DFT results

With DFT (PBEsol), we obtain for the (001) Ge₇O₁₆Zr surface (C2) a surface energy of 1.6 J/m².
Calculations on O₃SnTi (R3̄) with hybrid DFT (HSE06) yield a theoretical band gap of 2.5 eV. Measurements on it find a band gap of 1.82 eV (powder, diffuse reflectance).
With vdW-DF3-opt2, we obtain for Nb₂S₆Ti (P6₃/mcm) a density of 4.22 g/cm³, an energy above competing phases of 82 meV/atom and a states at Fermi level of 1.04 per eV per atom.
Calculations on Ca2Gd3Bi3TeO13 (C2/m) with hybrid DFT (HSE06) yield a theoretical least direct gap of 2.43 eV, a density of 6.29 g/cm³ and an energy above competing phases of 55 meV/atom.
With DFT (r2SCAN), we obtain for the (001) Co₂NiSn₃ surface (Cmmm) (remark: on the Co2NiSn side of (001), nearest to Co) a barrier to splitting adsorbed H2S in r2SCAN of 0.11 eV and a transition-state energy for splitting H2S in r2SCAN of -0.34 eV.
With HISS, we obtain for Na3B3C20 (Pm-3n) a theoretical band gap by HISS of 4.83 eV and a theoretical excess of the least direct gap over the band gap by HISS of 0.03 eV.
With DFT (r2SCAN), we obtain for Mg3AlTe4 (P2/m) a volume of 34 Å³ per atom.
With DFT (r2SCAN), we obtain for the (101) Ag₃LiTe₂ surface (P2₁/c) an ionization potential of 4.4 eV.
With DFT (r2SCAN), we obtain for ordered Ta₀.₅Nb₀.₅C (P6₃/mmc) a volume of 12 Å³ per atom.
With r²SCAN+rVV10, we obtain for BaSrC3 (Cm) a volume of 19 Å³ per atom.
Calculations on Hf₂LaN₁₀Ta₂Y₃ (P1) with DFT (r2SCAN) yield a formation energy of -1.7 eV per atom.
With r²SCAN+rVV10, we obtain for GaLiSSe₉Zn₈ (Pm) (treated as non-magnetic) a theoretical band gap of 1.6 eV.